DFT results

formula	symmetry	system	theory	remark	calculated energy band gap [eV]	measured
RbAlSe₂	I4/mcm, #140	-	evGW@r2SCAN	-	5.0	-
Li3PS4	I-43m	-	SOGGA11-X	-	5.0	-
MnPtNi₄	Cmmm, #65	[100] axis strained uniaxially by +1.5%	PBEsol+DMFT	-	0.0	-
platinum monoboride	P3̄m1, #164	-	HSE06	-	0.0	-
HfMo₂TiN₂	Pm, #6	-	HSE06	-	0.0	-
InGaS₂	Cm, #8	-	HSEsol	-	2.1	-
disodium diselenide	C2/m, #12	-	HSE06	-	1.7	-
SiGe₈C	R3m, #160	-	HISS	-	0.0	-
Ga₅AlN₄Sb₂	P3m1, #156	-	HSE06	-	0.0	-
MgTe	F-43m	-	DD-r2SCANH	-	3.9	band gap = 3.4 eV (zincblende, direct, low temperature)
B1 yttrium monoarsenide	-	-	PBEsol	-	0.0	-
Al₅P₃Sb₂	R3m, #160	(101̄0) in-plane biaxial strain of -4.5%, no out-of-plane cell relaxation	HLE17	-	0.5	-
LiZnGe	F4̄3m, #216	-	LDA	-	0.0	-
cadmium metatitanate	R3c, #161	lattice parameters set to MgTiO₃ values	r2SCAN	-	2.9	unstrained CdTiO3 (Pnma): band gap = 2.8 eV (powder, diffuse reflectance)
Gd₂BiO₂	I4/mmm, #139	biaxially strained by -1% in the (001) plane	SCAN+rVV10	-	0.0	-
Mg₅Pd	P4/mmm, #123	-	HSE06	-	0.0	-
L21 Rh₂CuSn	-	-	SCAN	-	0.0	-
InGaPAs	R3m, #160	biaxially strained by -3% in the (0001) plane	HSE06	-	0.9	-
ZnIrF₆	R3̄, #148	-	HSE06	-	2.1	-
Ti₆In₂O	P3̄m1, #164	-	HSE06	-	0.0	-
Si₃C	P3m1, #156	at a pressure of 15 GPa	HSE06	-	0.0	-
rhombohedral perovskite praseodymium orthoaluminate	-	-	HSE06	doubtful	4.7	-
ScGaN₂	Pmc2₁, #26	lattice parameters set to ScAlN₂ values	RS-DDH	-	2.6	-
TiIrAuCu	Pmmm, #47	lattice parameters set to TiIrRhCu values	PBEsol	-	0.0	-
dialuminum trisulfide	C2/m, #12	-	HSE06	-	2.7	Al2S3 (P61): band gap = 4.1 eV
La₄Zn₃Ga	R3̄m, #166	-	HSEsol+SOC	-	0.0	-
IBr3	P-1	at 1 GPa	HSE06+D3	-	2.0	-
MgZnO₂	P6̄m2, #187	[11̄00] axis strained uniaxially by +2.4%	LDA	-	1.3	Mg0.5Zn0.5O (alloy): band gap = 4.5 eV (film)
Li₂ReBr₄Cl₂	P1̄, #2	-	DD-r2SCANH	not the ground state	3.6	-
TlInSeCl₆	I4̄, #82	-	PBEsol	-	2.0	-
TaAsO₅	P4/nmm, #129	-	HSE06	-	5.6	-
Ti3Cu2	I4/mmm	at 4 GPa	HSEsol	-	0.0	-